{"formula": "IPZn2", "sg": "R3m, rhombohedral", "case": "freestanding sheet, 3-layer slab", "xc": "HSE06@PBE", "remark": "doubtful", "E_vac − E_CBM [eV]": 3.10}
{"formula": "diantimony tritelluride", "sg": "R-3m, rhombohedral", "case": "freestanding sheet, 1 monolayer", "xc": "r2SCAN+rVV10", "E_vac − E_CBM [eV]": 4.10}
{"formula": "(11-20) GaO4TlZn surface", "sg": "R3m, rhombohedral", "case": "thickness t = 6.8 Å", "xc": "PBE+D3(BJ)", "E_vac − E_CBM [eV]": 5.41}
{"formula": "BiSbSe2Te", "sg": "C2/m, monoclinic", "case": "freestanding sheet, 2-layer slab", "xc": "PBE+D3(BJ)", "E_vac − E_CBM [eV]": 4.74}
{"formula": "InGaAlN3", "sg": "P21", "case": "(100) surface, 9.8 Å film", "xc": "DFT-PBE", "E_vac − E_CBM [eV]": 4.02}
{"formula": "α-tin(II) oxide", "case": "freestanding sheet, 1 monolayer", "xc": "DFT (LDA)", "E_vac − E_CBM [eV]": 2.49, "experiment": "SnO (P4/nmm): electron affinity 3.8 eV (printed film about 4 nm thick, UPS)"}
{"formula": "RbF", "sg": "Fm-3m", "case": "(001) surface, 8.2 Å film", "xc": "LAK", "E_vac − E_CBM [eV]": 0.40}
{"formula": "(110) rock-salt caesium iodide surface", "case": "thickness t = 16.7 Å", "xc": "DFT-PBEsol", "E_vac − E_CBM [eV]": 1.64, "experiment": "CsI (Pm-3m): electron affinity 0.1 eV"}
{"formula": "PtS4Sn", "case": "freestanding sheet", "xc": "DFT-r2SCAN", "E_vac − E_CBM [eV]": 4.96}
{"formula": "Ge2SbScSe5", "sg": "P3m1, trigonal", "case": "freestanding sheet, 1 monolayer", "xc": "vdW-DF-cx", "remark": "doubtful", "E_vac − E_CBM [eV]": 4.09}
{"formula": "(110) 3C-aluminium nitride surface", "case": "thickness t = 6.2 Å", "xc": "HSE06@PBE", "E_vac − E_CBM [eV]": 2.97, "experiment": "AlN (P63mc): electron affinity 1.9 eV"}
{"formula": "(110) tetragonal AISe surface", "case": "thickness t = 10.9 Å", "xc": "PBE+D3(BJ)", "E_vac − E_CBM [eV]": 4.70}
{"formula": "zinc-blende GaAs", "sg": "F-43m", "case": "(110) surface, 16.3 Å film", "xc": "MS2", "E_vac − E_CBM [eV]": 4.09, "experiment": "electron affinity 4.07 eV (single crystal, (110) face, photoelectric threshold minus gap)"}
{"formula": "(0001) tin(IV) oxide surface", "sg": "P3221, trigonal", "case": "thickness t = 8.3 Å", "xc": "DFT-PBE", "E_vac − E_CBM [eV]": 5.53, "experiment": "SnO2 (P42/mnm): electron affinity 4.8 eV"}
{"formula": "Hf2S6Ti", "sg": "C2/m, monoclinic", "case": "freestanding sheet, 1 monolayer", "xc": "DFT-HSE06", "E_vac − E_CBM [eV]": 5.25}
{"formula": "(110) zinc-blende hafnium(IV) carbide surface", "sg": "F-43m, cubic", "case": "thickness t = 10.7 Å", "xc": "revTPSS", "E_vac − E_CBM [eV]": 2.89}
{"formula": "orthorhombic germanium(II) sulfide", "sg": "Pnma, orthorhombic", "case": "freestanding sheet, 4-layer slab", "xc": "DFT-r2SCAN", "E_vac − E_CBM [eV]": 3.57, "experiment": "GeS (Pnma): electron affinity 4.11 eV (photoemission ionisation energy minus band gap)"}
{"formula": "tungsten(IV) oxide", "sg": "R3m, rhombohedral", "case": "freestanding sheet, 1 monolayer", "xc": "HSE06@PBE", "remark": "doubtful: the step to a band edge, which was taken from another method's bands, may not hold here", "E_vac − E_CBM [eV]": 4.50}
{"formula": "(010) ordered In0.5Al0.5P surface", "sg": "Pmc21, orthorhombic", "case": "thickness t = 6.9 Å", "xc": "DFT-PBEsol", "E_vac − E_CBM [eV]": 3.90}
{"formula": "Si3N4", "case": "(0001) film, about 7 Å thick, with As for the outermost N", "xc": "DFT-PBEsol", "E_vac − E_CBM [eV]": 3.95}
{"formula": "Ge2SSe", "sg": "Pmc21", "case": "sheet, 2 layers", "xc": "rev-vdW-DF2", "remark": "doubtful", "E_vac − E_CBM [eV]": 3.64}
{"formula": "(11-20) AsGaIn2P2 surface", "sg": "P3m1, trigonal", "case": "thickness t = 6.2 Å", "xc": "DFT (LDA)", "E_vac − E_CBM [eV]": 4.84}
{"formula": "BrGe2P", "sg": "Pmn21, orthorhombic", "case": "freestanding sheet, 2-layer slab", "xc": "HSE06@PBE", "E_vac − E_CBM [eV]": 4.10}
{"formula": "chalcopyrite ZnGeP2", "sg": "I-42d", "case": "(110) surface, 7.8 Å film", "xc": "PBE+D3(BJ)", "E_vac − E_CBM [eV]": 4.61, "experiment": "ZnGeP2 (I-42d): electron affinity 3.58 eV"}